[r²SCAN+U+rVV10 shifted to the HSE06 gap] Cs2MnBr4 [Pnma, #62]: threshold energy for direct absorption of 1 per micrometer = 5.07 eV, theoretical E_onset − E_g = 0.29 eV, threshold energy for direct absorption of 10 per micrometer = 5.80 eV, α at 589 nm (direct transitions only) = 0.00 per μm, maximum theoretical PV efficiency for a 0.5-micrometer-thick absorber (direct absorption only) = 0.0 %
[r2SCAN] SrPd2Sn [R-3m]: mean atomic volume = 24 Å³/atom
[r²SCAN+rVV10 shifted to the HSE06 gap] Rb3Y2ScTe6 [C2/m, #12]: theoretical E_onset − E_g = 0.80 eV, threshold energy for direct absorption of 10 per micrometer = 2.80 eV, α at 589 nm (direct transitions only) = 0.00 per μm, maximum theoretical PV efficiency for a 0.5-micrometer-thick absorber (direct absorption only) = 6.3 %
[r2SCAN] ScRhPtSn [I-4m2]: formation energy from the elements = -0.9 eV per atom
[r²SCAN+rVV10] Cs3Pb2US6 [C2/m, #12]: energy separation to the next valence band of the same spin = 0.11 eV, absolute energy difference between the majority- and minority-spin VBMs = 0.14 eV
[r²SCAN+rVV10] Cs2Cu2NbTe4 [C222]: formation energy from the elements = -0.7 eV per atom
[r²SCAN+rVV10] Cs3SbSe3 [P213, #198]: mean atomic volume = 42 Å³/atom [experiment: volume 42.44 Å³/atom (diffraction)]
[r²SCAN+U] Mg3FeCr8O16 [P1, #1]: mean atomic volume = 10 Å³/atom